{"compound": "MgO", "space_group": "F-43m", "method": "PET-OMat-S (machine-learned potential)", "VRH shear modulus G [GPa]": 52.73, "polycrystalline Young's modulus (Hill) [GPa]": 137.0, "C11 [GPa]": 150.5, "C12 [GPa]": 94.89, "C44 [GPa]": 80.77, "Poisson's ratio (Voigt–Reuss–Hill average)": 0.299, "observed": "MgO (Fm-3m): shear modulus 131 GPa, Poisson's ratio 0.18 (295 K, Voigt-Reuss-Hill average of measured elastic constants); MgO (phase not stated): Young's modulus 310 GPa (single crystal, 298 K, whisker, along whisker axis)"}
{"compound": "Al₂CaO₆Zr", "space_group": "P4/mmm", "method": "DFT-PBE", "directionally averaged hole effective mass (harmonic mean) [m_e]": 0.775}
{"compound": "BaHf₂O₆Sr", "space_group": "Fm3̄m", "method": "DFT (LDA)", "bulk modulus K [GPa]": 188}
{"compound": "Si₂TiW", "space_group": "Pm", "system": "-0.8% uniaxial strain along [100]", "method": "PET-MAD-S 1.6 (machine-learned potential)", "energy relative to the unstrained structure [meV per atom]": 0.946, "longitudinal stress in uniaxial tension (+) or compression (−) [GPa]": -2.663}
{"compound": "As₂Ga₃Sb", "space_group": "I4̄m2", "system": "on the lattice of Al3As2Sb", "method": "B3LYP", "theoretical lowest direct band-gap energy E_dir [eV]": 1.020}
{"compound": "WN", "space_group": "P63mc", "system": "+1.5% shear strain between [0001] and [1-100]", "method": "DFT-PBEsol", "theoretical energy gap [eV]": 0.00}
{"compound": "Co₈Ge₃Si", "space_group": "P6̄m2", "system": "at 7.5 GPa", "method": "WC", "N(E) within ~0.4 eV of E_F [states/eV per atom]": 1.195}
{"compound": "cupric oxide (CuO)", "space_group": "P4₂/mmc", "system": "+1.5% biaxial strain in the (001) plane", "method": "PET-OMat-S (machine-learned potential)", "atomic volume [Å3/atom]": 11.3, "observed": "unstrained CuO (C2/c): volume 9.85 Å³/atom (diffraction)"}
{"compound": "CsCl-type MoTa", "method": "MS2", "N(E) within ~0.2 eV of E_F [states/eV per atom]": 0.590, "mean Fermi speed [10⁵ m/s]": 7.961, "isotropically averaged Drude plasma energy [eV]": 8.098, "orientationally averaged ρλ figure of merit [10⁻¹⁶ Ω m²]": 6.736}
{"compound": "In₇Te₁₀", "space_group": "R32", "system": "+2.4% biaxial strain in the (11-20) plane", "method": "PET-MAD-S 1.6 (machine-learned potential)", "atomic volume [Å3/atom]": 38.8, "observed": "unstrained In7Te10 (R32): volume 35.52 Å³/atom (diffraction)"}
{"compound": "AgBi₂Cu₂Ni₃", "space_group": "Pmm2", "system": "-2.4% uniaxial strain along [010]", "method": "DFT-PBE", "first-shell Cu bond distance (max.) [Å]": 2.951, "average transverse strain [%]": 1.102}
{"compound": "NbO₆Sr₂V", "space_group": "P4/mmm", "system": "-1.5% biaxial strain in the (001) plane", "method": "DFT-PBE", "N(E) within ~0.2 eV of E_F [states/eV per atom]": 0.308, "spin polarisation near the Fermi level [%]": 50.26, "largest single-site spin moment (m_max) [Bohr magnetons]": 1.167, "energy relative to the unstrained structure [meV per atom]": 5.965, "average of the two in-plane principal stresses (tension taken as positive) [GPa]": -4.974}
{"compound": "PbZnSeTe", "space_group": "R3m", "method": "DFT (LDA)", "N(E) within ~0.2 eV of E_F [states/eV per atom]": 0.119}
{"compound": "GeYSb3Te7", "space_group": "P3m1", "method": "HSE06@PBE", "theoretical lowest direct band-gap energy E_dir [eV]": 0.663}
{"compound": "CdSeTeZn", "space_group": "R3m", "system": "+0.8% biaxial strain in the (0001) plane", "method": "HSE06@PBE", "theoretical lowest direct band-gap energy E_dir [eV]": 1.366}
{"compound": "AlGa₃O₆", "space_group": "R3", "system": "+3% biaxial strain in the (0001) plane, other dimensions held", "method": "HSE06@PBE", "theoretical lowest direct band-gap energy E_dir [eV]": 3.958, "observed": "Al0.5Ga1.5O3 (alloy, monoclinic beta, C2/m): band gap 5.15 eV (film, XPS energy loss onset)"}
{"compound": "Ga₃InS₄", "space_group": "P3m1", "system": "on the lattice of InGa3Se4", "method": "rev-vdW-DF2", "theoretical energy gap [eV]": 0.61}
{"compound": "C₅Si", "space_group": "P3m1", "method": "GW (G0W0@PBEsol)", "theoretical lowest direct band-gap energy E_dir [eV]": 4.491}
{"compound": "W7Co", "space_group": "Im-3m", "method": "LAK", "N(E) within ~0.2 eV of E_F [states/eV per atom]": 0.411, "spin polarisation near the Fermi level [%]": 30.38, "largest single-site spin moment (m_max) [Bohr magnetons]": 2.021}
{"compound": "cubic strontium fluoride", "space_group": "Fm3̄m", "method": "r2SCAN+D3(BJ)-ATM", "total (electronic + ionic) dielectric constant": 6.5, "observed": "static permittivity 6.5 (fluorite, 298 K)"}
{"compound": "Ge₉Sn", "space_group": "Imm2", "method": "RPBE", "remark": "doubtful", "N(E) within ~0.2 eV of E_F [states/eV per atom]": 0.041}
{"compound": "Mo2S3Se", "system": "sheet, -1% biaxial strain in its plane", "method": "DFT-PBEsol", "mean nearest-neighbour distance [Å]": 2.403, "out-of-plane distance between the outermost atoms [Å]": 3.295, "smallest first-neighbour distance of molybdenum [Å]": 2.378, "first-shell Mo bond distance (max.) [Å]": 2.511}
{"compound": "stannite CZTS", "system": "+1.5% uniaxial strain along [001], other dimensions held", "method": "MACE-MPA-0 (machine-learned potential)", "energy relative to the unstrained structure [meV per atom]": 1.158, "longitudinal stress in uniaxial tension (+) or compression (−) [GPa]": 1.205}
{"compound": "CoTaTi", "space_group": "P3m1", "method": "EAM (force field)", "atomic volume [Å3/atom]": 15.6}